Computed values

Calculations on Hf2Ti2PdCu (Cmmm) (-3.6% biaxial strain in (001), no Poisson relaxation) with CHGNet 0.3.0 (machine-learned potential) (remark: doubtful: it relaxed to a cell whose proportions differ from the given one's by over 8%) yield an energy relative to the unstrained cell of 36.79 meV/atom and a mean in-plane stress, positive in tension of -10.31 GPa. Calculations on beta-silver gallium oxide ([001], [010] shear strain component = +3.6%) with DFT-PBEsol yield a calculated smallest direct gap of 0.315 eV. In the lab, unstrained AgGaO2 (β, cristobalite structure, Pna21) shows a band gap of 2.18 eV. Calculations on ZrS2Br2 (C2/m) with r2SCAN+D3(BJ) yield a formation energy of -1.54 eV per atom. Calculations on Ca2IrO4 (I4/mmm) with DFT (LDA) (remark: without LO-TO splitting) yield a highest zone-center phonon frequency of 833 cm⁻¹. Calculations on SrSnZr2O6 (R3) (at 8 GPa) with DFT-r2SCAN yield a volume of 13.5 Å³ per atom. Calculations on PbCdSeTe (P-4m2) with DFT-r2SCAN yield a calculated band gap of 0.89 eV. With MACE-MPA-0 (machine-learned potential), we obtain for Sc3Zn4 (I4/mmm) a lowest optical phonon at the zone centre (negative if imaginary) of 68.30 cm⁻¹. Calculations on Ru3Ge (P6_3/mmc) with WC yield a density of states within about 0.2 eV of the Fermi level of 1.503 states/eV per atom. Calculations on InGa2Al3P6 (P3m1) with WC yield a transverse speed of sound in a polycrystal of 3.566 km/s and an elastic Debye temperature of 426.9 K. Calculations on Zr3S2Te2Se2 (P1) (P1 order with 40% unlike pairs) with rev-vdW-DF2 yield a volume of 26.4 Å³ per atom. Calculations on ZrTa4Mo (Amm2) (-1.5% biaxial strain in the (010) plane) with EAM (force field) yield a volume of 18.0 Å³ per atom. Calculations on Nb2MoWS10 (P-4m2) with DFT-PBEsol yield a formation energy of -0.41 eV per atom. Calculations on Sr3Mg2Ag2Sb4 (P-3m1) with DFT-r2SCAN yield a density of 5.189 g/cm³, a mean distance to the nearest neighbour of 2.988 Å, a lattice constant a of 4.758 Å, a lattice constant c of 16.55 Å and a mean distance from the Sb site to its first shell of neighbours of 2.830 Å. With DFT-HSE06, we obtain for a nanosheet of magnesium chloride (MgCl2) (under an in-plane biaxial strain of -0.5%) (remark: without LO-TO splitting) a highest zone-center phonon frequency of 402 cm⁻¹. With rev-vdW-DF2, we obtain for WSSe (Pm) a calculated band gap of 0.92 eV. In experiments on WSSe (P3m1), the optical gap is 1.84 eV (film, 1 layer, photoluminescence band centre). Calculations on Sr2RhCoSi2 (P-4m2) ((001)-plane biaxial strain: +2.4%) with DFT-r2SCAN yield a density of states within about 0.2 eV of the Fermi level of 0.543 states/eV per atom and a mean in-plane stress, positive in tension of 3.249 GPa. Calculations on Cd3Mg5Se4Te4 (R3m) with PET-OMat-S (machine-learned potential) yield a bulk modulus of 38 GPa. With DFT-r2SCAN, we obtain for Au2CoSn (P4/mmm) (remark: doubtful: it relaxed to a cell whose proportions differ from the given one's by over 8%) a lowest optical phonon at the zone centre (negative if imaginary) of 20.55 cm⁻¹. With MACE-MPA-0 (machine-learned potential), we obtain for ScInTeS5 (P1) a formation energy of -0.64 eV per atom. With r2SCAN+D3(BJ), we obtain for Sb4S2Se3Te (Pm) a hole mass (harmonic mean over directions) of 0.686 m_e and a median energy of the optical transitions of 2.409 eV. With SevenNet-l3i5 (machine-learned potential), we obtain for Co2AgCu (Pmma) an energy relative to the P4mm order of -12.79 meV/atom. Calculations on KInBr3 (R-3) with DFT-PBEsol (remark: without LO-TO splitting) yield a highest zone-center phonon frequency of 158 cm⁻¹. Calculations on ZrTeSe4 (C2/m) with PET-MAD-S 1.6+D3(BJ) (machine-learned potential) yield a bulk modulus of 29 GPa. With PET-OMat-S (machine-learned potential), we obtain for NbV4Rh (F-43m) a volume of 14.4 Å³ per atom. With PBEsol+D3(BJ), we obtain for RbAgSiCl6 (P312) a mean electron effective mass of 0.79 electron masses. With DFT-r2SCAN, we obtain for CaTa2Sb2O11 (Cm) a calculated smallest direct gap of 2.659 eV. With LAK, we obtain for LaNiO2 (P4/mmm) (at p = 10 GPa) a calculated band gap of 0.00 eV. Calculations on D022 VPt3 (I4/mmm) with DFT-r2SCAN yield a calculated band gap of 0.00 eV. With PBEsol+DMFT, we obtain for TiAu2Zn (P4/mmm) a largest lasting moment of a d shell in the paramagnet of 0.551 μB, a largest instantaneous moment of a d shell of 1.728 μB and a mass enhancement of the quasiparticles of 1.448. Calculations on anti-Ruddlesden–Popper Ca4As2O (I4/mmm) (+0.75% biaxial strain in the (100) plane) with DFT-r2SCAN yield a volume of 23.0 Å³ per atom. Calculations on CaMn2O5 (Pmmn) (uniaxially strained by +1% along [001]) with DFT-r2SCAN yield a largest spin moment on one atom of 2.689 μB, an energy relative to the unstrained cell of 0.238 meV/atom and a uniaxial stress, positive in tension of 1.038 GPa. With B1WC, we obtain for Pb3CdSe4 (Amm2) a calculated band gap of 1.00 eV.